Calculated properties

In the lab, MgGeN2 (Pna21) shows a band gap of 4.28 eV (film, optical transmittance). Within HSE06@PBE, magnesium germanium nitride (P3m1, #156) (uniaxially strained by +1.5% along [0001]) is found to have a theoretical VBM–CBM gap of 1.48 eV. In experiments on Mo0.5W0.5Se2 (monolayer, P63/mmc), the optical gap is 1.57 eV (monolayer, 300 K, photoluminescence). Within PBE0, MoSe4W (P-6m2, #187) is found to have a theoretical VBM–CBM gap of 2.07 eV. Pt3Pd5Ge8 (Pm) (+1% biaxial strain in the (100) plane) was studied in GGA-PBEsol, where its theoretical VBM–CBM gap equals 0.00 eV. As measured, unstrained GaSe (R3m) has a band gap of 2.0 eV. gamma-GaSe (R3m) (-2% biaxial strain in the (0001) plane) was studied in HSE06@PBE, where its theoretical VBM–CBM gap equals 2.05 eV. GaIn10Sn (C2, #5) was studied in AM05, where its theoretical VBM–CBM gap equals 0.00 eV. GeHfS8Zr2 (P-4m2, #115) was studied in GGA-PBE, where its theoretical VBM–CBM gap equals 0.00 eV. In the lab, KLaO4Ti (P4/nmm) shows a band gap of 4.09 eV (powder). layered perovskite KLaO4Ti was studied in HSE06 hybrid DFT, where its theoretical VBM–CBM gap equals 4.12 eV. Within HSE06@PBE, O2SnZn (P4mm, #99) (at 3 gigapascals) is found to have a theoretical VBM–CBM gap of 1.52 eV. HgTe2Zn (P3m1, #156) (uniaxially strained by +1.5% along [0001]) was studied in GGA-PBEsol, where its theoretical VBM–CBM gap equals 0.00 eV. La2PbS4 (I-42d, #122) ((110) plane strained biaxially by -0.8%) was studied in PBE0@PBE, where its theoretical VBM–CBM gap equals 4.00 eV. Within HSE06@PBE, KHF2 (I4/mcm) (+1.5% uniaxial strain along [100]) is found to have a theoretical VBM–CBM gap of 9.81 eV. Within SCAN, Cd2STe (P3m1, #156) ((0001) plane strained biaxially by +1.5%) is found to have a theoretical VBM–CBM gap of 0.43 eV. Within HSE06@PBE, BaO6SnZr2 (Pmm2, #25) is found to have a theoretical VBM–CBM gap of 4.34 eV. C15 Mn2Zr (spin polarisation off) was studied in r2SCAN meta-GGA, where its theoretical VBM–CBM gap equals 0.00 eV. Within GGA-PBEsol, Bi2O8SbTa (Cm, #8) ((010) plane strained biaxially by -0.75%) is found to have a theoretical VBM–CBM gap of 2.65 eV. Measurements on WO3 (P21/c) find a band gap of 2.76 eV. tetragonal tungstic oxide (P4/ncc, #130) was studied in PBE0@PBE, where its theoretical VBM–CBM gap equals 3.37 eV.